First-principles data

With the RPA on the volume (on PBEsol's orbitals), we obtain for AlCuS$_2$ [P$\bar{4}$m2, No. 115] a RPA atomic volume of 18.49 Å³/atom. In experiments on AlCuS2 (I-42d), the volume is 18.38 Å³/atom (diffraction).